Computed values

rutile stannic oxide, +1.5% biaxial strain in the (100) plane
functional: DFT-HSE06
calculated electronic band gap: 2.6 eV
experimental value: SnO2 (P42/mnm): band gap 3.5 eV (n-type electrode)

mercury oxide in #59
functional: DFT-PBEsol
calculated electronic band gap: 0.7 eV
experimental value: HgO (Pnma): band gap 2.2 eV (at an unstated temperature)

TiSnPtSe6 in Cm
functional: TASK
calculated electronic band gap: 0.9 eV

Ga2Al3P3As2 in #44, at 3 GPa
functional: RS-DDH
calculated electronic band gap: 2.1 eV

Cr5Cu in #65
functional: DFT-r2SCAN
calculated electronic band gap: 0.0 eV

chalcopyrite CuTlTe2
functional: SOGGA
calculated electronic band gap: 0.0 eV
experimental value: CuTlTe2 (phase not stated): band gap 0.9 eV

magnesia, -1% uniaxial strain along [001]
functional: optPBE-vdW
calculated electronic band gap: 4.8 eV
experimental value: unstrained MgO (rock-salt, Fm-3m): band gap 8.0 eV (approximate value)

wurtzite GaAs in P63mc
functional: MS2
calculated electronic band gap: 0.9 eV
experimental value: GaAs (sphalerite, F-43m): band gap 1.42 eV (298 K)

gallium(III) nitride
functional: DFT-HSE06
calculated electronic band gap: 3.2 eV
experimental value: band gap 3.42 eV (wurtzite, 300 K)

In2SnTe3S2 in #1
functional: B1WC
calculated electronic band gap: 1.4 eV

ZnInCd3 in #8, on the lattice of ZnInGa3
functional: DFT-HSE06
calculated electronic band gap: 0.0 eV

Ca2AsH in #164
functional: B3PW91
calculated electronic band gap: 1.7 eV

Sn2GeSi5 in #156, -0.8% biaxial strain in the (0001) plane
functional: WC
calculated electronic band gap: 0.0 eV

TaSn3S5Te3 in #6
functional: DFT-HSE06
calculated electronic band gap: 0.0 eV

InAl2PAs2 in P3m1, +2% uniaxial strain along [0001]
functional: DFT-HSE06
calculated electronic band gap: 1.5 eV

Pb2Cd2S3Se in R-3m
functional: mBEEF
calculated electronic band gap: 0.9 eV

W3Rh in #221
functional: AM05
calculated electronic band gap: 0.0 eV

ZnMoO4 in P2/c, +1.5% uniaxial strain along [001]
functional: LC-ωPBE
calculated electronic band gap: 9.2 eV
experimental value: unstrained ZnMoO4 (wolframite, P2/c): band gap 3.22 eV

SnSi9 in #82, on the lattice of GeSi9
functional: DFT-HSE06
calculated electronic band gap: 1.1 eV

CsNa2BiBr6 in #146, -1.2% biaxial strain in the (0001) plane
functional: MN15-L
calculated electronic band gap: 4.1 eV

LaRuGe in #129
functional: r²SCAN+SOC
calculated electronic band gap: 0.0 eV

CsLaTi2O6 in #12
functional: DD-RSH-CAM
calculated electronic band gap: 6.8 eV

SrCaBiBr in R3m
functional: DFT-HSE06
calculated electronic band gap: 1.1 eV

SrGaScS4 in P4/nbm
functional: DFT-HSE06
calculated electronic band gap: 3.7 eV